rev-vdW-DF2 run on Ca2LuTaO6 (space group P4/mmm) (remark: doubtful: it includes the strain energy of another functional's geometry) finished: heat of formation = -3.21 eV per atom
GGA-PBE run on L12 PdCu3, relaxed from P4/mmm polymorph 2 finished: theoretical energy band gap = 0.00 eV; vs experimental value: PdCu3 (Fm-3m): band gap 0 eV (a metal, no gap)
GGA-PBEsol run on VWO5 (space group Pmn2_1) (remark: doubtful) finished: largest atomic spin magnetic moment = 0.476 μ_B
GGA-PBE run on Ir5PdGe2Si (space group Amm2) finished: mean atomic volume = 15.0 Å³ per atom
PBE+D3(BJ) run on InBi3Te3 (space group R3m), biaxial ε∥ = +1%, (0001) plane finished: out-of-plane strain ε⊥ for the (0001) orientation = -1.152 %
LDA run on h-BN-type MgO, ε_[0001] = +2.25%, uniaxial finished: theoretical minimum direct band gap = 3.397 eV; vs experimental value: unstrained MgO (rock-salt, Fm-3m): band gap 7.8 eV (approximate)
HSE run on LiAgPbN2 (space group P-4m2) finished: theoretical energy band gap = 0.00 eV
PBE+U run on BaMnSb2 (space group I4/mmm), at 3 GPa finished: magnetization M = 0.00 μB per atom
MACE-MPA-0 (machine-learned potential) run on O2-type LiCoO2, biaxial ε∥ = -1.5%, (0001) plane finished: mean atomic volume = 8.4 Å³ per atom; vs experimental value: unstrained LiCoO2 (R-3m): volume 8.06 Å³/atom (diffraction)
GGA-PBEsol run on Ag7In5 (space group Imm2), +2.4% strain along the [100] axis, no transverse cell relaxation (remark: doubtful) finished: energy difference ΔE with respect to the unstrained lattice = 3.332 meV/atom
HSE06@PBE run on GeSi2O6 (space group C2) finished: theoretical energy band gap = 6.30 eV
GGA-PBEsol run on NaFeO2 (space group C2/m), +2% strain along the [001] axis, no transverse cell relaxation finished: largest atomic spin magnetic moment = 3.657 μ_B, energy difference ΔE with respect to the unstrained lattice = 2.068 meV/atom, uniaxial normal stress (compression negative) = 3.496 GPa; vs experimental value: unstrained NaFeO2 (β, Pna21): ordered moment 4.2 μB (for Fe, 290 K)
WC run on Na4AgTl3 (space group P-4m2) (remark: doubtful) finished: electronic DOS in a window of about ±0.2 eV centered on the Fermi energy = 0.403 states/eV per atom
GGA-PBE run on Mg2SnTe3 (space group Immm) finished: mean atomic volume = 28.9 Å³ per atom
MACE-MPA-0 (machine-learned potential) run on NaCuCl2 (space group P3m1) finished: mean atomic volume = 24.8 Å³ per atom
PET-OMAD-S (machine-learned potential) run on Li2PbSbBi (space group P4mm) finished: heat of formation = -0.11 eV per atom